Simulation summary

Compound	Symmetry	Case	experiment	Functional	Cell volume per atom [Å3/atom]
As5 Ga1 In4	No. 8	-	-	N12	27
Pb3 Sn1 Te4	No. 123	-	-	LDA	32
TaAu3	P4/mmm	-	-	SCAN	17
ZrS₂ (zirconium disulphide)	No. 166	-	-	HSE06+D3(BJ)	22
Br2 Ca4 S1 Te1	No. 10	-	-	HSE06	28
Cd1 Mg1 S1 Se1	No. 25	-	-	PBEsol	25
Mg₂TiO₄ (dimagnesium titanate)	No. 12	-	-	HSE06	12
C15 CsBi₂	-	-	-	MACE-MPA-0 (machine-learned potential)	39
PbCd4SeTe4	I4/mmm	-	-	r2SCAN	28
SrPtPdZn	R3m	-	-	HISS+SOC	22
Al2 Ru3 W1	No. 123	+1% biaxial strain in the (100) plane	-	PBEsol	14
As1 Br1 Sr2	No. 166	+2.4% biaxial strain in the (0001) plane	-	vdW-DF-cx	33
Cl2 Hg1 O2 Sr2	No. 12	+0.5% biaxial strain in the (001) plane	-	PBEsol	22
Al2 O6 Sc1 Y1	No. 148	-	-	SevenNet-l3i5 (machine-learned potential)	12
Nb (columbium)	No. 70	+0.75% biaxial strain in the (010) plane	unstrained Nb (Im-3m): volume 18.07 Å³/atom (diffraction)	EAM (force field)	18
wurtzite-derived Mg₂SbN₃	-	-	-	PET-MAD-S 1.6 (machine-learned potential)	14